Computed values

r²SCAN run on β-O4SiSr2 finished: lattice constant a = 5.674 Å, lattice constant b = 7.089 Å, lattice constant c = 11.01 Å, β of the conventional cell = 117.8 ° [experiment: a = 5.661, b = 7.081 Å (298 K, synchrotron powder X-ray diffraction, on the paper's own axes)]
r²SCAN run on N3Sc2Ti2 (P-1) finished: lattice constant a = 3.127 Å, lattice constant b = 5.281 Å, lattice constant c = 5.493 Å
r²SCAN run on NbIr7 (Fm-3m), Ru substituting for Ir (next to 12 Ir), 1 in 28 finished: lattice constant a = 7.741 Å, mean distance from the doped site to its 12 nearest neighbours = 2.727 Å, change in volume per atom = -0.150 %
r²SCAN run on Ge2TaV2Zr (P4mm) finished: lattice constant a = 3.643 Å, lattice constant c = 7.208 Å
r²SCAN run on Cr3Si-type Nb3Rh, Hf substitutional on Nb, 1 of 24 replaced finished: lattice constant a = 5.156 Å, mean distance from the doped site to its 14 nearest neighbours = 3.013 Å, change in volume per atom = 0.466 %
GGA-PBEsol run on GdNbO4 (C2/c), Re substituting for Nb, 12.5% Re finished: lattice constant a = 7.014 Å, lattice constant b = 11.02 Å, lattice constant c = 5.072 Å, mean distance from the doped site to its 4 nearest neighbours = 1.887 Å, change in volume per atom = -0.291 %
r²SCAN run on Pt2RhTa3 (P4/mmm) finished: lattice constant a = 2.815 Å, lattice constant c = 12.08 Å, density = 17.98 g/cm³, mean distance to the nearest neighbour = 2.793 Å, mean distance from Rh to its 12 nearest neighbours = 2.786 Å
r²SCAN run on Ag15Pt19Zn2 (Cm), distant dopant pair finished: lattice constant a = 9.339 Å, lattice constant b = 8.372 Å, lattice constant c = 14.84 Å, shortest distance between the two Zn atoms = 4.704 Å
r²SCAN run on Cd6SSe2Te3 (Cm) finished: lattice constant a = 16.49 Å, lattice constant b = 4.461 Å, lattice constant c = 10.60 Å
r²SCAN run on CoSiSr (P4/nmm) finished: lattice constant a = 3.892 Å, lattice constant c = 9.064 Å
HSE run on monoclinic AlNbO4, Ga substitutional on Al, 25% Ga substitution finished: lattice constant a = 12.19 Å, lattice constant b = 3.771 Å, lattice constant c = 6.493 Å, mean distance from the doped site to its 6 nearest neighbours = 1.971 Å, change in volume per atom = 1.516 %
GGA-PBEsol run on Co3Fe2 (I4/mmm), Ni substitutional on Co (8-fold site), 1 of 15 replaced finished: lattice constant a = 2.794 Å, lattice constant c = 13.96 Å, mean distance from the doped site to its 8 nearest neighbours = 2.447 Å, change in volume per atom = 0.038 %
r²SCAN run on Ge2SnZr5 (Fmmm), Al substitutional on Sn, 1 of 4 replaced finished: lattice constant a = 10.19 Å, lattice constant b = 10.19 Å, lattice constant c = 12.73 Å, mean distance from the doped site to its 10 nearest neighbours = 3.004 Å, change in volume per atom = -0.565 %
GGA-PBEsol run on GdRbTe4 (P4/nbm), Bi substitutional on Te, 1 of 16 replaced finished: lattice constant a = 6.706 Å, lattice constant c = 9.262 Å, mean distance from the doped site to its 3 nearest neighbours = 3.207 Å, change in volume per atom = 0.400 %
r²SCAN run on AgGaSeTe (I2_12_12_1), As substitutional on Te, 1 of 8 replaced finished: lattice constant a = 6.036 Å, lattice constant b = 6.239 Å, lattice constant c = 11.58 Å, mean distance from the doped site to its 4 nearest neighbours = 2.485 Å, change in volume per atom = -1.585 %
r²SCAN run on Al3As2GaSb2 (P-4m2) finished: lattice constant a = 4.193 Å, lattice constant c = 11.78 Å
HSE run on Cs2HgClBr3 (Immm) finished: lattice constant a = 5.598 Å, lattice constant b = 5.688 Å, lattice constant c = 17.47 Å, density = 4.427 g/cm³, mean distance to the nearest neighbour = 3.005 Å, shortest distance between two atoms = 2.695 Å
GGA-PBEsol run on FeCoAl2 (Fm-3m) finished: lattice constant a = 5.660 Å, density = 6.182 g/cm³, mean distance to the nearest neighbour = 2.451 Å, shortest distance between two atoms = 2.451 Å
GGA-PBEsol run on Al2Y (I4_1/amd) finished: lattice constant a = 5.523 Å, lattice constant c = 7.807 Å, density = 3.985 g/cm³, mean distance to the nearest neighbour = 2.919 Å, mean distance from Y to its 16 nearest neighbours = 3.273 Å [experiment: Al2Y (Fd-3m): density 3.933 g/cm³ (X-ray density)]
r²SCAN run on BaP10Si7 (P1), Ge substitutional on P (site 3 of 10), 1 of 20 replaced finished: lattice constant a = 6.227 Å, lattice constant b = 8.123 Å, lattice constant c = 8.238 Å, mean distance from the doped site to its 3 nearest neighbours = 2.366 Å, change in volume per atom = 0.956 %
HSE run on F4Zr (P2_1/c) finished: lattice constant a = 5.596 Å, lattice constant b = 5.613 Å, lattice constant c = 7.985 Å, density = 4.597 g/cm³, mean distance to the nearest neighbour = 2.066 Å, β of the conventional cell = 105.6 ° [experiment: a = 5.554, b = 5.639, c = 7.973 Å (293 K, X-ray diffraction, on the paper's own axes); F4Zr (C2/c): density 4.5 g/cm³]
GGA-PBEsol run on AlPtU (P-62m) finished: lattice constant a = 6.865 Å, lattice constant c = 4.148 Å [experiment: a = 7.017, c = 4.124 Å (295 K)]
r²SCAN run on V4W5 (I4/mmm) finished: lattice constant a = 9.235 Å, lattice constant c = 3.091 Å, density = 14.15 g/cm³, mean distance to the nearest neighbour = 2.652 Å, shortest distance between two atoms = 2.650 Å
r²SCAN run on RaPo3 (P4/mbm), Bi substituting for Po (6-fold site), 1 in 24 finished: lattice constant a = 8.455 Å, lattice constant c = 4.521 Å, mean distance from the doped site to its 2 nearest neighbours = 3.048 Å, change in volume per atom = 0.098 %